HSE06 predicts that monoclinic ScAlN2 [C2/m, monoclinic] has a calculated lowest direct bandgap of 2.876 eV.
PBEsol gives trigonal Na3Ta2BiO9 [P-3m1, trigonal] (remark: without LO-TO splitting) a highest-frequency Γ mode without LO–TO splitting of 919 cm^-1.
PET-OMat-S (machine-learned potential) predicts that delta-AuSn (-0.5% uniaxial strain parallel to [11-20]) has an energy difference ΔE with respect to the unstrained lattice of 0.079 meV per atom and a longitudinal stress in uniaxial tension (+) or compression (−) of -0.221 GPa.
PBEsol+U gives tetragonal CuAl3As2Se2 [P-4m2, tetragonal] an atomic volume of 22.3 Å^3/atom.
PET-OMAD-S (machine-learned potential) gives hexagonal Mo4AlSnC2 [P-6m2, hexagonal] a softest optical mode frequency at q = 0 (negative if unstable) of 58.58 cm^-1.
r²SCAN predicts that rhombohedral CsInBr2 [R-3m, rhombohedral] (under biaxial strain of +2.25% in the (0001) plane) has a cell parameter a of 5.066 Å, a lattice parameter c of 23.05 Å, a theoretical density of 3.963 g/cm³, an average nearest-neighbor distance ⟨d_NN⟩ of 3.445 Å, a shortest In nearest-neighbour distance of 3.386 Å and a longest In bond length in the first coordination shell of 3.386 Å.
PBEsol gives tetragonal Ba2SrHf2O7 [I4/mmm, tetragonal] an atomic volume of 15.3 Å^3/atom.
r²SCAN predicts that trigonal Y3C2 [P-3m1, trigonal] has a ρ_0 × λ (∥ c) of 280.7 10⁻¹⁶ Ω m².
HSE06+D3(BJ) gives monoclinic Zn6Te5S [Cm, monoclinic] an atomic volume of 25.4 Å^3/atom.
r²SCAN predicts that rhombohedral V4SiGe3 [R3, rhombohedral] has an atomic volume of 13.9 Å^3/atom.
Experimentally, unstrained HgNi (P4/mmm) has a volume of 13.99 Å³/atom (diffraction). HISS predicts that cubic HgNi [Pm-3m, cubic] (under biaxial strain of -2.25% in the (001) plane) has an atomic volume of 14.9 Å^3/atom.
r²SCAN predicts that rhombohedral Ga2Al5P4Sb3 [R3m, rhombohedral] (under biaxial strain of +4.5% in the (11-20) plane) has a calculated band gap of 0.00 eV.